First-principles data

formula & symmetry & system & theory & theoretical smallest direct gap [eV] & observed \\
\hline
Li2CdZnP2 & R3m & - & HSE06@PBE & 1.617 & - \\
GaScN$_2$ & P3m1, No. 156 & - & GW (G0W0@PBE) & 3.194 & - \\
Mo2SSe3 & P2/m & +4.5% shear strain between [010] and [001] & PBE+D3(BJ) & 1.116 & - \\
zirconium(IV) silicate & F-43m, No. 216 & on the lattice of GeSiO4 & HSEsol & 6.684 & - \\
BiAlO$_3$ & R-3, No. 148 & -1.2% biaxial strain in the (0001) plane & HSE06@PBE & 4.516 & - \\
Ge$_5$Si$_3$ & P3m1, No. 156 & -2.4% uniaxial strain along [0001] & HSE & 0.691 & - \\
ZrCaO$_2$I$_2$ & P4mm, No. 99 & at 1 GPa & r²SCAN & 2.800 & - \\
orthorhombic magnesium silicon nitride & Pna2$_1$, No. 33 & on the lattice of MnSiN2 & GGA-PBEsol & 4.607 & MgSiN2 (Pna21): smallest direct gap 6.35 eV (film, optical transmittance) \\
HgCd$_3$O$_4$ & C2/m, No. 12 & - & PBE+D3(BJ) & 0.570 & - \\
SnSiO$_4$ & P-42$_1$m, No. 113 & on the lattice of SnGeO4 & HSE06@PBE & 2.576 & - \\
BiMn$_2$Br & P3m1, No. 156 & on the lattice of Mn2BiCl & RPBE & 0.449 & - \\
BiSb3Te6 & - & sheet & LAK & 1.030 & - \\
ZrSi$_5$Ge$_6$ & P3m1, No. 156 & - & HSE & 1.101 & - \\
dialuminum triselenide & C2/m, No. 12 & - & GLLB-SC & 2.243 & Al2Se3 (defect wurtzite, P63mc): band gap 3.1 eV (300 K) \\
Al$_2$InAsSb$_2$ & P3m1, No. 156 & on the lattice of GaAl2AsSb2 & MS2 & 0.362 & - \\
Ba2ZrTiO6 & Fm-3m & -0.5% uniaxial strain along [110] & LDA & 2.368 & - \\
WMoS$_4$ & Cm, No. 8 & - & GFN1-xTB (tight binding) & 1.754 & Mo0.5W0.5S2 (alloy, P63/mmc): smallest direct gap 1.86 eV (300 K, A exciton transition energy, exciton binding not added) \\
molybdenum(IV) selenide & - & 2D form, on the lattice of MoS2 & HSE & 2.625 & - \\
Rh2O3(II)-type aluminum(III) oxide & - & - & HSE06@PBE & 7.417 & Al2O3 (alpha (corundum), R-3c): optical gap 8.7 eV (optical absorption) \\
cubic dimagnesium germanide & - & - & AM05 & 1.000 & smallest direct gap 1.64 eV \\
ScAlAs2 & P3m1 & at 4 GPa & LDA & 1.513 & - \\
MgSiAs$_2$O$_8$ & Amm2, No. 38 & -1% uniaxial strain along [010] & HSE06@PBE & 4.367 & - \\
SbTaO4 & Cmmm & - & revPBE & 0.974 & SbTaO4 (Pna21): band gap 3.7 eV (powder, diffuse reflectance) \\
BiKTe$_2$ & R-3m, No. 166 & +1.6% biaxial strain in the (0001) plane & HSE06@PBE & 1.692 & - \\
tetragonal perovskite strontium hafnium oxide & - & - & GW (G0W0@PBEsol) & 5.887 & SrHfO3 (Pnma): band gap 6.1 eV (film, spectroscopic ellipsometry) \\
AlGa$_2$InAs$_4$ & R3m, No. 160 & -3% uniaxial strain along [0001] & HSEsol & 0.856 & - \\
GeSiC$_2$ & R3m, No. 160 & - & HSE06@PBE & 3.682 & - \\
Si$_5$GeN$_8$ & Pm, No. 6 & - & HSE06@PBE & 5.826 & - \\
laurite (ruthenium(IV) sulfide) & - & -1.5% biaxial strain in the (001) plane & TPSS & 1.011 & unstrained RuS2 (Pa-3): smallest direct gap 1.85 eV \\
Y2Ga2AlInN6 & P1 & -1.5% uniaxial strain along [001] & HSE06@PBE & 3.687 & - \\
SnTiO$_4$ & Cmmm, No. 65 & - & LDA & 1.722 & - \\
LuYO$_3$ & P6$_3$/mmc, No. 194 & -3.6% uniaxial strain along [0001], other dimensions held & PBE0@PBE & 5.830 & - \\